We ran r²SCAN on Ti2TcO6 (space group Imm2) and found that its atomic volume is 12 Å^3/atom. We ran LDA on B2 PdIn and found that its atomic volume is 17 Å^3/atom. When Co₃RhBi₄ (space group P3̄m1, no. 164) is calculated with r2SCAN+rVV10, the frequency of the lowest-lying optic mode at the zone centre is 58 1/cm and the highest Γ-point phonon frequency without LO–TO splitting is 203 1/cm. When MnPo (space group P4/nmm, no. 129) is calculated with r²SCAN, the maximum atomic magnetic moment μ_max is 4.31 μB, the saturation magnetization is 0.00 T and the min(E_non-FM) − E_FM is -292.1 meV per magnetic atom. When ε-iron carbide is calculated with r²SCAN, the atomic volume is 10 Å^3/atom. In the lab, Fe3C (Pnma) shows a volume of 9.68 Å³/atom (160 K, diffraction). We ran r²SCAN on Na₂CoAlO₄ (011) (space group P2/c, no. 13) (spin polarisation off) and found that its surface energy σ is 1.6 J m-2. We ran r²SCAN on Y2Ti2O7 (space group C2/m) and found that its atomic volume is 15 Å^3/atom. As measured, Y2Ti2O7 (Fd-3m) has a volume of 11.70 Å³/atom (293 K, diffraction). When BaCoN (space group P42/mmc) is calculated with r²SCAN, the heat of formation is -0.5 eV atom⁻¹. We ran r²SCAN on Zr₂Fe (space group I4/mcm, no. 140) (spin polarisation off) and found that its atomic volume is 19 Å^3/atom. As measured, Zr2Fe (I4/mcm) has a volume of 19.01 Å³/atom (diffraction). When Sc₉Ti₁₃N₂₆ (space group C2/m, no. 12) is calculated with r²SCAN, the bulk modulus B is 209 GPa. When Tl2TiO5 (space group Pnma) (against: water) is calculated with G0W0 from r2SCAN, the computed G₀W₀ quasiparticle band gap is 1.66 eV. We ran r²SCAN on Sr₂Zn₂SiN₄ (space group Pnma, no. 62) and found that its heat of formation is -0.8 eV atom⁻¹. We ran r²SCAN on Cd₂Sc₂O₅ (space group Cm, no. 8) and found that its atomic volume is 13 Å^3/atom. We ran r²SCAN on Mn3FeIr2 (space group P1) and found that its volumetric mass density is 12.24 g/cm^3, its energy relative to competing phases is 78 meV atom⁻¹, its cohesion energy is 5.05 eV atom⁻¹ and its DOS at the Fermi level is 0.60 per eV per atom. We ran HSEsol on ordered Na₀.₅Li₀.₅LuN₄O₁₂ (space group P1, no. 1) and found that its atomic volume is 17 Å^3/atom. When GdIn3O6 (space group P212121) is calculated with r²SCAN, the computed E_g is 2.7 eV.